SnSi2O6 (No. 21) (lattice parameters set to GeSi2O6 values) was studied in PBE (remark: doubtful), where its direction-averaged hole mass mh (harmonic mean) equals 2.078 m_0.
Within LDA, PtSeTe (No. 156) is found to have an enthalpy of formation of -0.4 eV/atom.
Within bond-order (force field), cubic cadmium(II) telluride (No. 216) is found to have a volume per atom of 34 Å^3/atom. In experiments on it, the volume is 34.01 Å³/atom (diffraction).
Within PBE+D3(BJ), Ga2In2SSe3 (No. 156) is found to have a volume per atom of 26 Å^3/atom.
Ge6C5 (No. 12) was studied in MACE-MPA-0 (machine-learned potential) (remark: without LO-TO splitting), where its top zone-centre optical mode equals 567 cm^-1.
HgCaOS (No. 186) (ε_biax = +0.8% in the (0001) plane) was studied in PBEsol, where its volume per atom equals 20 Å^3/atom.
CrSi (P63/mmc) (spins alternating (11-20) planes) was studied in PBE, where its crystal density equals 3.948 g/cm3 and its ⟨dNN⟩ equals 2.298 Å. In experiments on CrSi (B20, P213), the density is 5.22 g/cm³.
Within PBE+D3, 27R-SiC (R3m) is found to have a calculated minimum direct band gap of 3.181 eV. When SiC (3C, F-43m) is measured, the smallest direct gap is 6.0 eV (298 K).
Pb2SiSe4 (No. 14) (ε_biax = +1.5% in the (001) plane) was studied in PET-OMAD-S (machine-learned potential), where its strain energy per atom equals 1.054 meV atom⁻¹ and its average in-plane stress (tensile positive) equals 0.294 GPa.
potassium niobium oxide (No. 221) was studied in r²SCAN+D3(BJ)-ATM, where its enthalpy of formation equals -2.8 eV/atom. When KNbO3 (orthorhombic perovskite, Amm2) is measured, the formation enthalpy is -1336 kJ/mol (powder, 298 K, oxide melt solution calorimetry with thermochemical cycle).
NiAgAsI (No. 160) was studied in PET-OMat-S (machine-learned potential), where its volume per atom equals 22 Å^3/atom.
SnMg2SiN4 (No. 5) (pressurized to 12 GPa) was studied in r2SCAN, where its calculated minimum direct band gap equals 3.188 eV.
AlGaIn2O6 (No. 8) was studied in MACE-MPA-0 (machine-learned potential), where its G_VRH equals 40.74 GPa and its Young's modulus (Voigt–Reuss–Hill average) equals 107.7 GPa.
Within MACE-MPA-0 (machine-learned potential), S (P3121) (remark: doubtful: it relaxed to a cell whose proportions differ from the given one's by over 8%) is found to have a volume per atom of 37 Å^3/atom. Experiment gives S (Fddd) a volume of 25.32 Å³/atom (diffraction).
Within PET-OMat-S (machine-learned potential), NiMnCoFe (No. 47) (remark: without LO-TO splitting) is found to have a top zone-centre optical mode of 286 cm^-1.
Co4RuSi10 (No. 12) (uniaxial strain ∥ [010]: -1.5%) was studied in PET-OMat-S (machine-learned potential), where its volume per atom equals 13 Å^3/atom.